{"formula": "CaYPd4Si2P2", "sg": "P4mm", "case": "+3% uniaxial strain along [110]", "xc": "DFT-r2SCAN", "atomic volume [A^3/atom]": 17.0}
{"formula": "Fe2PtAlC", "sg": "P4/mmm", "xc": "PET-OMat-S (machine-learned potential)", "E_f [eV per atom]": -0.11}
{"formula": "ordered Hf0.2Ti0.8C", "sg": "R-3m", "case": "+1.5% uniaxial strain along [11-20]", "xc": "PET-OMat-S (machine-learned potential)", "atomic volume [A^3/atom]": 10.8}
{"formula": "CoPt6In", "sg": "P4/mmm", "xc": "DFT-r2SCAN", "remark": "not the ground state", "net spin moment [μB per atom]": 0.42}
{"formula": "Nb3W4Mo", "sg": "P4/mmm", "case": "-3% uniaxial strain along [110], other dimensions held", "xc": "DFT-r2SCAN", "electronic density of states near the Fermi level (within about 0.2 eV) [states/eV per atom]": 0.449, "elastic strain energy [meV per atom]": 19.82, "uniaxial tensile stress (negative in compression) [GPa]": -12.75}
{"formula": "LiCu3", "sg": "Pm-3m", "xc": "DFT-PBEsol", "electronic density of states near the Fermi level (within about 0.2 eV) [states/eV per atom]": 0.322, "average Fermi velocity [10⁵ m/s]": 7.654, "Voigt–Reuss–Hill shear modulus [GPa]": 42.09, "Young's modulus (Voigt–Reuss–Hill average) [GPa]": 111.8, "c11 [GPa]": 134.9, "c12 [GPa]": 94.73}
{"formula": "La2ScTe", "sg": "Cmme", "xc": "DFT-PBEsol", "E_f [eV per atom]": -0.41}
{"formula": "GaScO3", "sg": "R3m", "xc": "LAK", "calculated smallest valence-to-conduction band gap at the same k-point [eV]": 2.685}
{"formula": "SO2", "sg": "Aea2", "case": "at 3 GPa", "experimental value": "SO2 (Aea2) at ambient pressure: volume 18.45 Å³/atom (143 K, diffraction)", "xc": "PET-MAD-S 1.6+D3(BJ) (machine-learned potential)", "atomic volume [A^3/atom]": 14.9}
{"formula": "Si5Ge2Sn3", "sg": "Imm2", "xc": "PET-MAD-S 1.6 (machine-learned potential)", "atomic volume [A^3/atom]": 24.8}
{"formula": "CaIrRhO6", "sg": "P-31m", "xc": "SevenNet-l3i5 (machine-learned potential)", "remark": "without LO-TO splitting", "maximum zone-center phonon frequency (no LO-TO splitting) [cm⁻¹]": 574}
{"formula": "BaBF5", "sg": "Pmn21", "case": "+0.5% biaxial strain in the (001) plane", "xc": "DFT-r2SCAN", "elastic strain energy [meV per atom]": -0.044, "mean in-plane stress (negative in compression) [GPa]": 0.472}
{"formula": "FePdS2", "sg": "P-6m2", "case": "-3% uniaxial strain along [0001]", "xc": "DFT-PBEsol", "unit cell dimension a [Å]": 3.080, "volumetric mass density [g/cm^3]": 6.488, "average nearest-neighbor distance ⟨dNN⟩ [Å]": 2.210}
{"formula": "Nb5Mn4Ni", "sg": "P4/mmm", "xc": "DFT-r2SCAN", "electronic density of states near the Fermi level (within about 0.2 eV) [states/eV per atom]": 0.631}
{"formula": "ZrPd2In", "sg": "Fm-3m", "xc": "RPA@r2SCAN", "remark": "doubtful: it includes the strain energy of another functional's geometry", "E_f [eV per atom]": -0.78}
{"formula": "TiTaSTe3", "sg": "P3m1", "case": "on the lattice of ZrTaSTe3", "xc": "HSE06+D3(BJ)", "electronic density of states near the Fermi level (within about 0.2 eV) [states/eV per atom]": 0.497}